Cd3Zn2STe4 (Cm) | DFT (PBEsol) (remark: without LO-TO splitting) | highest-frequency Γ mode without LO–TO splitting 286 1/cm
niobium arsenide (NbAs) (I4$_1$md), (100) in-plane biaxial strain of +1.2% | SOGGA11 (remark: without LO-TO splitting) | highest-frequency Γ mode without LO–TO splitting 253 1/cm; vs expt.: NbAs (I41md): highest zone-centre phonon = 268 cm⁻¹ (at room temperature, by Raman spectroscopy, on a single crystal)
Pd$_4$Mo (I4/m), (001) in-plane biaxial strain of +3%, no out-of-plane cell relaxation | HSE06 hybrid DFT (remark: without LO-TO splitting) | highest-frequency Γ mode without LO–TO splitting 193 1/cm
YCdCsF$_6$ (P312) | HSE06 hybrid DFT (remark: without LO-TO splitting) | highest-frequency Γ mode without LO–TO splitting 449 1/cm
Mo$_4$Ta$_2$Nb$_3$ (P-3m1) | DFT (PBEsol) (remark: without LO-TO splitting) | highest-frequency Γ mode without LO–TO splitting 247 1/cm
KrH$_2$ (P4$_2$/mnm) | rVV10 (remark: without LO-TO splitting) | highest-frequency Γ mode without LO–TO splitting 4323 1/cm
ZnPbSSe (P6$_3$mc) | DFT (PBEsol) (remark: without LO-TO splitting) | highest-frequency Γ mode without LO–TO splitting 304 1/cm
Ag$_5$Fe$_4$ (I4/mmm) | EAM (force field) (remark: without LO-TO splitting) | highest-frequency Γ mode without LO–TO splitting 225 1/cm
V$_2$CN (Amm2) | DFT (PBEsol) (remark: without LO-TO splitting) | highest-frequency Γ mode without LO–TO splitting 758 1/cm
cadmium metaphosphate (CdP$_2$O$_6$) (P-31m) | r2SCAN meta-GGA (remark: without LO-TO splitting) | highest-frequency Γ mode without LO–TO splitting 898 1/cm
ZnRuLaB$_2$ (I-4m2) | DFT (PBEsol) (remark: without LO-TO splitting) | highest-frequency Γ mode without LO–TO splitting 491 1/cm
ordered In$_{0.75}$Al$_{0.25}$Sb$_{0.5}$As$_{0.5}$ (C2), 1.5 GPa | r2SCAN meta-GGA (remark: without LO-TO splitting) | highest-frequency Γ mode without LO–TO splitting 345 1/cm
In2Ga2AsP2Sb (P2), at 1.5 GPa | SevenNet-l3i5 (machine-learned potential) (remark: without LO-TO splitting) | highest-frequency Γ mode without LO–TO splitting 318 1/cm
Ga$_3$Zn$_2$Sr (P6/mmm) | DFT (PBEsol) (remark: without LO-TO splitting) | highest-frequency Γ mode without LO–TO splitting 217 1/cm
ε-Ag3Sn (Pmmn) | MACE-MPA-0 (machine-learned potential) (remark: without LO-TO splitting) | highest-frequency Γ mode without LO–TO splitting 131 1/cm
Ga$_2$AlAsO$_7$ (Cm), constrained to the AlGa$_2$PO$_7$ lattice | r2SCAN meta-GGA (remark: without LO-TO splitting) | highest-frequency Γ mode without LO–TO splitting 1042 1/cm
potassium orthovanadate (K$_3$VO$_4$) (I-42m), (001) in-plane biaxial strain of -2% | DFT (PBEsol) (remark: without LO-TO splitting) | highest-frequency Γ mode without LO–TO splitting 819 1/cm
zinc-blende ZnSe (F-43m), 1 GPa | DFT (PBEsol) (remark: without LO-TO splitting) | highest-frequency Γ mode without LO–TO splitting 214 1/cm; vs expt.: ZnSe (zincblende, F-43m) at ambient pressure: highest zone-centre phonon = 207 cm⁻¹ (Raman scattering)
SnSrNa$_2$Br$_6$ (R3) | DFT (PBEsol) (remark: without LO-TO splitting) | highest-frequency Γ mode without LO–TO splitting 157 1/cm
cubic GaFeMn$_2$ | r2SCAN meta-GGA (remark: doubtful; without LO-TO splitting) | highest-frequency Γ mode without LO–TO splitting 280 1/cm
AgTi (P4/mmm) | HSE06 hybrid DFT (remark: without LO-TO splitting) | highest-frequency Γ mode without LO–TO splitting 212 1/cm
ordered Sn$_{0.125}$Ge$_{0.625}$Si$_{0.25}$ (Cmm2), (001) in-plane biaxial strain of +3% | DFT (PBEsol) (remark: without LO-TO splitting) | highest-frequency Γ mode without LO–TO splitting 358 1/cm
PtSn$_2$Te$_6$ (P-3m1) | r2SCAN+rVV10 (remark: without LO-TO splitting) | highest-frequency Γ mode without LO–TO splitting 188 1/cm
Mg$_2$Ti$_3$ (R-3m), (0001) in-plane biaxial strain of -2.4%, no out-of-plane cell relaxation | DFT (PBEsol) (remark: without LO-TO splitting) | highest-frequency Γ mode without LO–TO splitting 325 1/cm
AuCuRb$_2$C$_4$ (Pmmm), 0.5 GPa | MACE-MPA-0 (machine-learned potential) (remark: without LO-TO splitting) | highest-frequency Γ mode without LO–TO splitting 2005 1/cm
Nb$_2$B (R-3m) | DFT (PBEsol) (remark: without LO-TO splitting) | highest-frequency Γ mode without LO–TO splitting 880 1/cm
Al$_3$RhPtRu (Amm2) | PET-MAD-S 1.6 (machine-learned potential) (remark: without LO-TO splitting) | highest-frequency Γ mode without LO–TO splitting 372 1/cm
dititanium nitride (Ti$_2$N) (R-3m), 8 GPa | PET-OMat-S (machine-learned potential) (remark: without LO-TO splitting) | highest-frequency Γ mode without LO–TO splitting 636 1/cm
SnZn$_3$O (Pm-3m) | HSE06 hybrid DFT (remark: without LO-TO splitting) | highest-frequency Γ mode without LO–TO splitting 232 1/cm
Bi$_6$La$_3$SbAs$_2$ (C2/m), (010) in-plane biaxial strain of +1%, no out-of-plane cell relaxation | DFT (PBEsol) (remark: without LO-TO splitting) | highest-frequency Γ mode without LO–TO splitting 136 1/cm
ordered NbGa$_{0.5}$Al$_{1.5}$ (R-3m), 3 GPa | r2SCAN meta-GGA (remark: without LO-TO splitting) | highest-frequency Γ mode without LO–TO splitting 557 1/cm
Sc$_2$Zn$_2$MgO$_6$ (R3m) | r2SCAN meta-GGA (remark: without LO-TO splitting) | highest-frequency Γ mode without LO–TO splitting 695 1/cm